formula; space group; case; functional; remark; result; observed
Ga2SeS; R3m; -; MACE-MPA-0 (machine-learned potential); doubtful: it includes the strain energy of another functional's geometry; formation energy -0.61 eV per atom; -
ThCr2Si2-type BaPd2As2; I4/mmm; (100) surface, 8.9 Å film; PBEsol; -; density of states within about 0.2 eV of the Fermi level 0.412 states/eV per atom; -
GeBi2S2Te2; R3m, rhombohedral; free-standing 2D crystal, 2 monolayers; r2SCAN+rVV10; doubtful; electron affinity 5.31 eV; -
ordered GaP0.5Sb0.5; R3m, rhombohedral; -; PBE; -; "lattice constant a 4.146 Å; lattice constant c 20.39 Å; density 4.795 g/cm³; mean distance to the nearest neighbour 2.465 Å; shortest distance between two atoms 2.381 Å"; -
PbSi2Ge3; P3m1; (11-20) surface, 4.1 Å film; PBEsol; -; density of states within about 0.2 eV of the Fermi level 0.477 states/eV per atom; -
molybdenum trioxide; P4/nmm, tetragonal; -; PBEsol; -; volume 14.0 Å³ per atom; MoO3 (Pnma): volume = 12.69 Å³/atom (diffraction)
HfZr3Sn4S16; P2/m; -; r2SCAN; -; "hole mass (harmonic mean over directions) 0.732 m_e; energy of mixing from ZrSnS4 and HfSnS4 in the Imma structure 0.120 meV/atom"; -
thorium tritelluride; P21/m, monoclinic; free-standing 2D crystal, 1 ML; r2SCAN+rVV10; doubtful: it includes the strain energy of another functional's geometry; formation energy -1.08 eV per atom; -
ZrSSe; P3m1, trigonal; free-standing 2D crystal, 2 monolayers; HSE06@PBE; doubtful: the k-mesh, or the interpolation on it, may be too coarse; computed band gap 1.37 eV; ZrSSe (P-3m1): band gap = 1.46 eV (single crystal, n-type, approximate)
ordered Ge0.25Si0.75O2; P-4, tetragonal; B_Si (site 2 of 2), 1 of 6 replaced; PBEsol; -; substitution energy 4.29 eV; -
Ga2CO; P3m1, trigonal; (11-20) slab, slab thickness = 6.6 Å; PBE+D3; -; electron affinity 5.12 eV; -
YIn2Ga9N12; P1, triclinic; -; PBE; -; mean electron effective mass 0.13 electron masses; -
ordered Si0.5Ge0.5; C2/m, monoclinic; neutral Ge_Si (site 1 of 3), periodic cell with 36 atoms; HSE06@PBE; -; "computed widest gap near the Fermi level 1.052 eV; computed gap between filled and empty levels 1.052 eV"; Si0.5Ge0.5 (alloy, amorphous): optical gap = 1.45 eV (film, hydrogenated a-Si,Ge:H, about 50 at.% Ge, glow discharge, Tauc plot)
ordered Ge0.5Si0.5C; R3m, rhombohedral; (11-20) slab, H-capped slab of thickness 7.9 Å; BLYP+D3; -; ionization potential 4.58 eV; -
WMoSe2Te2; P3m1, trigonal; Ta_W, 1-in-4 doping, with +2.25% equibiaxial strain parallel to (0001); rev-vdW-DF2; -; substitution energy -0.82 eV; -
iron(II) fluoride; P42/mnm, tetragonal; -; PBE; not the ground state; "density of states within about 0.2 eV of the Fermi level 0.457 states/eV per atom; spin polarisation near the Fermi level -100 %; largest spin moment on one atom 3.674 μB"; ordered moment = 3.93 μB (rutile, single crystal, for Fe, high-energy nonresonant magnetic x-ray diffraction)
ordered Hf0.5Ti0.5Si; -; slab model of the (010) surface, ca. 10 Å thick, in the ordered crystal's own setting, outermost Hf sites occupied by Ta; LDA; -; net magnetic moment 0.00 μB per atom; -
Hf4CN3; Cmmm; B substituting for N (site 1 of 2), 8.33% B; LDA; -; density of states within about 0.4 eV of the Fermi level 0.236 states/eV per atom; -
ordered RuP0.5As0.5; Pmc21, orthorhombic; -; PBEsol; -; density of states within about 0.2 eV of the Fermi level 0.541 states/eV per atom; -
In2GaTe3; P-3m1, trigonal; I_Te (next to 6 In), 1 of 12 replaced; r2SCAN; -; "lattice constant a 4.362 Å; lattice constant c 10.70 Å; mean distance from the doped site to its 6 nearest neighbours 3.275 Å; change in volume per atom 2.414 %"; -
MoSiC2; P63mc; (10-10) surface, 13.4 Å film; PBEsol; -; "mean distance to the nearest neighbour 1.900 Å; distance between the film's outermost nuclei 12.31 Å; shortest distance between two atoms 1.801 Å"; -
ordered In0.5Al0.5N; P3m1, trigonal; Si_In, 1 of 9 replaced; PBE; -; "lattice constant a 3.309 Å; lattice constant c 5.448 Å; mean distance from the doped site to its 4 nearest neighbours 1.794 Å; change in volume per atom -2.539 %"; -
HgZn2Se3; Imm2, orthorhombic; (100) slab, slab thickness = 8.2 Å; PBE+D3(BJ); -; electron affinity 4.19 eV; -
MgAg; R-3m, rhombohedral; (10-10) slab, slab thickness = 5.2 Å; LDA; -; surface energy 0.93 J/m²; -